At the HSE06 level, a (112̄0) slab of Y₂SSeH₂ (P3̄m1) (d_slab = 7.5 Å) shows an ionization energy of 5.69 eV.
According to r2SCAN, the (11-20) surface of In2Ga2N3As (P3m1) (7.1 Å film) has an ionization energy of 5.14 eV.
At the HSEsol level, a (100) slab of SrGeV₂O₈ (C2/m) (d_slab = 4.2 Å) shows an ionization energy of 7.50 eV.
According to HSE06, a (010) slab of Sc₆PtSe₅ (C2/m) (d_slab = 11.5 Å) has an ionization energy of 3.07 eV.
According to r2SCAN, a (112̄0) slab of Y₂AsSb (P6₃/mmc) (d_slab = 6.2 Å) has an ionization energy of 4.09 eV.
At the r2SCAN level, the (101) surface of anatase TiO2 (I41/amd) (14.0 Å film) shows an ionization energy of 7.74 eV. As measured, the (101) surface of TiO2 (I41/amd) has an ionisation energy of 8.07 eV ((101) face, photoelectron spectroscopy).
At the LDA level, a (010) slab of Pb₂FeBiO₆ (C2/m) (d_slab = 5.7 Å) (remark: not the ground state) shows an ionization energy of 5.23 eV.
At the TM level, a (112̄0) slab of YGaN₂ (P3m1) (d_slab = 3.5 Å) shows an ionization energy of 3.78 eV.